DFT results

wurtzite-kesterite Cu<sub>2</sub>ZnSiS<sub>4</sub>, [100] axis strained uniaxially by +1%; HSE06; calculated smallest direct gap: 3.000 eV; energy relative to the unstrained cell: 0.761 meV/atom; uniaxial stress, positive in tension: 1.338 GPa [experiment: unstrained Cu2ZnSiS4 (wurtz-stannite, Pmn21): smallest direct gap 3.32 eV (300 K)]
rhombohedral KNbO<sub>3</sub> (R3m), (0001) biaxial strain, ε = -1%; r²SCAN; energy relative to the unstrained cell: 2.432 meV/atom; mean in-plane stress, positive in tension: -3.057 GPa
Pt (I4/mmm); LDA; volume: 14.9 Å³ per atom [experiment: Pt (Fm-3m): volume 15.09 Å³/atom (diffraction)]
CdIn<sub>2</sub>Te<sub>4</sub> (I4/m); LDA; lowest optical phonon at the zone centre (negative if imaginary): 40.26 cm⁻¹
BeHgZnS3 (Imm2); LDA; volume: 18.7 Å³ per atom
orthorhombic perovskite BiInO<sub>3</sub> (Pna2<sub>1</sub>), (010) biaxial strain, ε = +1%; r²SCAN; lowest optical phonon at the zone centre (negative if imaginary): 60.11 cm⁻¹
Ca3MgCu2 (P4/mmm); LDA (VWN); density of states within about 0.2 eV of the Fermi level: 0.842 states/eV per atom
WCu<sub>2</sub> (P6/mmm); rSCAN; volume: 12.9 Å³ per atom
Fe2CoNiPd4P4 (I-42m), +4.5% shear strain between [100] and [001]; MACE-MPA-0 (machine-learned potential); lowest optical phonon at the zone centre (negative if imaginary): 66.01 cm⁻¹
Au<sub>2</sub>SnGeTe<sub>4</sub> (Fmm2); r2SCAN+D3(BJ) (remark: doubtful: it includes the strain energy of another functional's geometry); formation energy: 0.01 eV per atom
Al3GaS4Te2 (Cm); evGW0@PBEsol; calculated band gap: 3.47 eV
AgAlS<sub>2</sub> (P-4m2), lattice fixed to that of AgAlSe<sub>2</sub>; HSE06; calculated band gap: 2.23 eV [experiment: unstrained AgAlS2 (I-42d): band gap 3.13 eV (single crystal, room-temperature gap)]
Pb<sub>3</sub>ZnSTe<sub>3</sub> (R3m); HSE06 (remark: doubtful: the cell may not be fully relaxed); volume: 29.6 Å³ per atom
Mo<sub>5</sub>Ru<sub>3</sub> (P4/mmm); PBEsol; density of states within about 0.2 eV of the Fermi level: 1.331 states/eV per atom
B<sub>4</sub>P<sub>3</sub>N (Imm2); GFN1-xTB (tight binding) (remark: doubtful: the cell and its end members may not have kept one structure); energy of mixing from BN and BP in the Fmm2 structure: 135.1 meV/atom
ZrV<sub>4</sub>W (F-43m), at 6 GPa; HSE06; calculated band gap: 0.00 eV
Na2MgSiSe4 (I-42m); PBEsol+D4; volume: 21.9 Å³ per atom
BaPbCu<sub>4</sub>O<sub>6</sub> (C2/m); PBEsol; formation energy: -1.01 eV per atom
AlBNP (Pmm2), [001] axis strained uniaxially by +2.4%; PBEsol; volume: 11.2 Å³ per atom
Pt2IrZn (Cmmm); vdW-DF2; volume: 16.4 Å³ per atom
CdAl<sub>5</sub> (P-1); MACE-MPA-0 (machine-learned potential) (remark: doubtful); lowest optical phonon at the zone centre (negative if imaginary): 55.63 cm⁻¹
K<sub>3</sub>HCl<sub>2</sub> (P-3m1); r²SCAN (remark: doubtful); hole mass (harmonic mean over directions): 5.408 m_e
Ga<sub>3</sub>AlN<sub>3</sub>As (R3m), lattice fixed to that of Ga<sub>3</sub>AlN<sub>3</sub>P; HISS; calculated smallest direct gap: 0.784 eV
Cs<sub>2</sub>SrCaCl<sub>6</sub> (Fm-3m); r²SCAN; volume: 34.0 Å³ per atom
InAsS (P21/m); PET-OMat-S (machine-learned potential) (remark: without LO-TO splitting); highest zone-center phonon frequency: 261 cm⁻¹
PdAgO<sub>2</sub> (Pmmm), (001) biaxial strain, ε = +1%; r²SCAN; calculated band gap: 0.00 eV
TaTiNb<sub>4</sub>Si<sub>4</sub> (P4/m), (001) biaxial strain, ε = -0.5%; HSE06; density of states within about 0.2 eV of the Fermi level: 0.396 states/eV per atom; energy relative to the unstrained cell: 0.978 meV/atom; mean in-plane stress, positive in tension: -2.194 GPa
Sr<sub>2</sub>AuSb (Amm2); LDA; bulk modulus: 50 GPa
Ir<sub>2</sub>CoNi (C2/m), uniaxial strain ∥ [100]: +1.5%, transverse dimensions constant; LDA; density of states within about 0.2 eV of the Fermi level: 1.531 states/eV per atom; mean Fermi velocity: 3.022 10⁵ m/s; spin polarisation near the Fermi level: -10.22 %; largest spin moment on one atom: 1.448 μB
Au<sub>2</sub>SbAsS<sub>4</sub> (P1); evGW0@r2SCAN; calculated band gap: 1.40 eV
Ir<sub>2</sub>PdGa<sub>3</sub> (P4/mmm); HSE06; calculated band gap: 0.00 eV
CrPb<sub>2</sub> (P6<sub>4</sub>22); LDA (remark: doubtful); density of states within about 0.2 eV of the Fermi level: 0.608 states/eV per atom